Calculated properties

PBE run on HfZrN2 in Cm finished: theoretical density = 10.38 g/cm³, mean nearest-neighbour (NN) spacing = 2.262 Å, a-axis length = 11.19 Å, b = 6.462 Å, lattice constant c = 5.587 Å, angle between the a and c axes of the conventional cell = 109.5 deg
r²SCAN run on NiAs-type CrTe, +5.4% [1-100]/[0001] shear strain finished: DOS within ~0.2 eV of EF = 0.351 states/eV per atom, spin polarization around the Fermi energy = 96.06 %, highest spin moment of any atom = 3.841 Bohr magnetons; vs measured: unstrained CrTe (NiAs type, P63/mmc): ordered moment = 2.45 μB (for Cr)
PBE+D3(BJ) run on Mo2S7SeW2 in P3m1, trigonal, (0001) plane strained biaxially by -1.5% finished: CBM effective mass = 0.51 m_e
LDA run on orthorhombic IrSi finished: heat of formation = -0.72 eV atom⁻¹; vs measured: formation enthalpy = -134 kJ/mol (298 K)
rev-vdW-DF2 run on B2NP in C2/m, monoclinic finished: directionally averaged hole effective mass (harmonic mean) = 0.524 m_e
PBE run on hexagonal La2O3 in P-3m1 finished: atomic volume = 16.6 Å^3/atom; vs measured: La2O3 (Ia-3): volume = 18.62 Å³/atom (diffraction)
CHGNet 0.3.0 (machine-learned potential) run on C2Si in P3m1, -3.6% biaxial strain in the (0001) plane (remark: without LO-TO splitting) finished: highest-frequency Γ mode without LO–TO splitting = 956 1/cm
rigid-ion Morse (force field) run on barium strontium titanium oxide BaSr2Ti3O9 in P4/mmm, tetragonal, (001) plane strained biaxially by -0.8% finished: energy relative to the unstrained structure = 1.193 meV/atom, direction-averaged in-plane stress σip (positive for tension) = -2.001 GPa
PBEsol+D3 run on 1T-S2Sn, uniaxial [1-100] strain of -1% finished: minimum optical phonon frequency ω_min at the Γ point (imaginary modes negative) = 211.8 1/cm
GFN1-xTB (tight binding) run on N11Si6Y3 in P4bm, tetragonal, 3 GPa finished: atomic volume = 12.4 Å^3/atom
SevenNet-0 (machine-learned potential) run on L10 CoPt in P4/mmm, tetragonal finished: atomic volume = 13.6 Å^3/atom; vs measured: volume = 13.34 Å³/atom (diffraction)
MACE-MPA-0 (machine-learned potential) run on Fe2Ni intermetallic in I4/mmm, tetragonal, initial space group Fmmm, No. 69 finished: heat of formation = 0.00 eV atom⁻¹
r2SCAN0 run on LaGaSc2O6 in R3, -3.6% biaxial strain in the (10-10) plane finished: theoretical band-gap energy = 7.10 eV
r²SCAN run on epsilon-NTi2, 4 GPa finished: atomic volume = 12.1 Å^3/atom; vs measured: NTi2 (P42/mnm) at ambient pressure: volume = 12.37 Å³/atom (diffraction)
HSE06@PBE run on Al2AsGaP2 in P3m1, trigonal finished: theoretical minimum vertical band gap = 2.291 eV
r2SCAN+rVV10 run on ordered WSe0.5Te1.5 in C2/m, monoclinic (remark: doubtful: it includes the strain energy of another functional's geometry) finished: E_rel (reference: Imm2 ordering, 36% unlike pairs) = -1.653 meV/atom
PBEsol run on CN5Nb5Zr in P3m1, trigonal, uniaxial [11-20] strain of +1% finished: theoretical band-gap energy = 0.00 eV
PET-OMat-S (machine-learned potential) run on SmLa intermetallic in R-3m, rhombohedral, uniaxial [1-100] strain of +0.75% finished: atomic volume = 35.6 Å^3/atom
PBEsol run on C5Hf2Si3 in P3m1, trigonal finished: a-axis length = 3.257 Å, lattice constant c = 13.53 Å, theoretical density = 6.697 g/cm³, mean nearest-neighbour (NN) spacing = 1.952 Å, shortest bond length from Si to its first coordination sphere = 1.850 Å, d_max from Si to its first coordination shell = 1.972 Å
PBEsol run on R8 Si in R-3, rhombohedral finished: energy relative to the diamond cubic phase = 114.8 meV/atom
MACE-MPA-0 (machine-learned potential) run on hexagonal BaS3V in P63/mmc, hexagonal finished: atomic volume = 21.9 Å^3/atom; vs measured: volume = 21.97 Å³/atom (diffraction)
SevenNet-l3i5 (machine-learned potential) run on AsLaO4 in Cmc21, orthorhombic (remark: without LO-TO splitting) finished: highest-frequency Γ mode without LO–TO splitting = 763 1/cm
GW (G0W0 from PBEsol) run on trigonal Se in P3221 finished: theoretical minimum vertical band gap = 1.743 eV; vs measured: smallest direct gap = 1.95 eV (at an unstated temperature)
PBEsol run on BiFeLaO6Sc in R3, rhombohedral, uniaxial [0001] strain of -0.75% (remark: not the ground state) finished: highest spin moment of any atom = 3.673 Bohr magnetons, energy relative to the unstrained structure = 0.259 meV/atom, uniaxial stress (tension positive) = -0.808 GPa